Simulation summary

Q: What does GGA-PBEsol give for InGa2N3 in C2221?
A: The D_calc is 6.499 g/cm3, the mean distance to the closest neighbouring atom is 1.985 Å, the unit cell dimension a is 4.678 Å, the cell parameter along the b axis is 13.89 Å, the cell parameter along the c axis is 4.660 Å and the ⟨d⟩ from the N site to its 4 NNs is 2.020 Å.

Q: What does GGA-PBEsol give for rocksalt GeSe in Fm-3m, No. 225?
A: The D_calc is 5.851 g/cm3, the mean distance to the closest neighbouring atom is 2.781 Å, the unit cell dimension a is 5.562 Å and the ⟨d⟩ from the Ge site to its 6 NNs is 2.781 Å.
Experiment gives it a = 5.73 Å (high-temperature cubic B1). Experiment gives GeSe (orthorhombic, Pnma) a density of 5.52 g/cm³.

Q: What does GGA-PBE give for TaTiC2 in R-3m, No. 166?
A: The D_calc is 9.791 g/cm3, the mean distance to the closest neighbouring atom is 2.199 Å, the unit cell dimension a is 3.123 Å, the cell parameter along the c axis is 30.46 Å and the ⟨d⟩ from the Ti site to its 6 NNs is 2.192 Å.

Q: What does GGA-PBEsol give for ordered Hf0.25Zr0.75Se2 in I-42m, No. 121?
A: The D_calc is 6.438 g/cm3, the mean distance to the closest neighbouring atom is 2.635 Å, the unit cell dimension a is 6.488 Å, the cell parameter along the c axis is 13.28 Å and the ⟨d⟩ from the Se site to its 2 NNs is 2.666 Å.

Q: What does GGA-PBEsol give for Ti2CN in P-6m2, No. 187?
A: The D_calc is 4.465 g/cm3, the mean distance to the closest neighbouring atom is 2.034 Å, the unit cell dimension a is 3.523 Å, the cell parameter along the c axis is 4.213 Å and the ⟨d⟩ from the Ti site to its 4 NNs is 2.052 Å.

Q: What does GGA-PBE give for ordered In0.5Al0.5N in Pna2_1, No. 33?
A: The D_calc is 5.409 g/cm3, the mean distance to the closest neighbouring atom is 1.970 Å, the unit cell dimension a is 5.760 Å, the cell parameter along the b axis is 6.694 Å, the cell parameter along the c axis is 5.409 Å and the closest interatomic contact involving indium is 2.166 Å.

Task: estimate the GGA-PBE result for ordered Cs0.75Rb0.25Cl in P4/mmm, No. 123.
Answer: D_calc 3.615 g/cm3 and mean distance to the closest neighbouring atom 3.578 Å

Task: estimate the r2SCAN meta-GGA result for B2 GaCo in Pm-3m, No. 221.
Answer: D_calc 9.290 g/cm3, mean distance to the closest neighbouring atom 2.463 Å, unit cell dimension a 2.844 Å and ⟨d⟩ from the Co site to its 8 NNs 2.463 Å
Experimentally, GaCo (Pm-3m) has a = 2.883 Å (diffraction).

Task: estimate the PBE+D3(BJ) result for CaSn2ZnO4 in P4mm.
Answer: D_calc 5.607 g/cm3, mean distance to the closest neighbouring atom 2.154 Å, unit cell dimension a 3.968 Å, cell parameter along the c axis 7.652 Å and ⟨d⟩ from the Ca site to its 4 NNs 2.266 Å

Task: estimate the r2SCAN meta-GGA result for ordered MgSe0.4Te0.6 in Cm, No. 8.
Answer: D_calc 3.609 g/cm3, mean distance to the closest neighbouring atom 2.664 Å, unit cell dimension a 14.63 Å, cell parameter along the b axis 4.426 Å, cell parameter along the c axis 10.84 Å and interaxial angle β in the conventional cell 119.8 degrees

Task: estimate the GGA-PBEsol result for TiPdGe2 in Pmm2, No. 25.
Answer: D_calc 8.011 g/cm3, mean distance to the closest neighbouring atom 2.632 Å, unit cell dimension a 3.138 Å, cell parameter along the b axis 3.664 Å, cell parameter along the c axis 5.401 Å and ⟨d⟩ from the Ti site to its 10 NNs 2.759 Å

Q: What does GGA-PBE give for PdBe5 in F-43m, No. 216 (-0.5% equibiaxial strain in (110))?
A: The D_calc is 4.721 g/cm3, the mean distance to the closest neighbouring atom is 2.227 Å, the shortest Be nearest-neighbour distance is 2.105 Å, the longest Be bond length in the first coordination shell is 2.592 Å and the strain component in the direction normal to (110) is 0.182 %.
Experimentally, unstrained PdBe5 (phase not stated) has a density of 4.67 g/cm³ (X-ray density).